Calculated properties

crystal  space group  case  method  remark  result  measured
rutile MgF₂  -  uniaxial [001] strain of +2%  PBEsol+D3  -  volume 11.2 Å³ per atom  unstrained MgF2 (P42/mnm): volume 10.87 Å³/atom (diffraction)
Ga₃NP₂  #119  (001) in-plane biaxial strain of +1.5%  DFT (PBEsol)  doubtful  mean in-plane stress, positive in tension 2.384 GPa  -
Hf₂CB  #166  -  MACE-MPA-0 (machine-learned potential)  -  shear modulus (Hill average) 123.2 GPa; Young's modulus (Hill average) 308.5 GPa; elastic constant C11 354.9 GPa; elastic constant C12 114.1 GPa; elastic constant C13 145.6 GPa; elastic constant C33 348.8 GPa  -
rock-salt BaSe  #225  -  DFT (PBEsol)  -  calculated smallest direct gap 2.026 eV  smallest direct gap 3.66 eV (NaCl type, single crystal, 2 K, direct gap at X point)
B2 LiAg  -  -  PET-OMat-S (machine-learned potential)  -  volume 16.1 Å³ per atom  volume 15.90 Å³/atom (diffraction)
wurtzite ZnS  #186  -  PBEsol+D3(BJ)  -  hole mass (harmonic mean over directions) 0.432 m_e  hole mass 1.4 m_e (along c, top)
TiSiC2  R3m  -  DFT (PBEsol)  without LO-TO splitting  highest zone-center phonon frequency 755 cm⁻¹  -
3C-SiC  #216  -  Tersoff (force field)  -  volume 10.1 Å³ per atom  volume 10.35 Å³/atom (diffraction)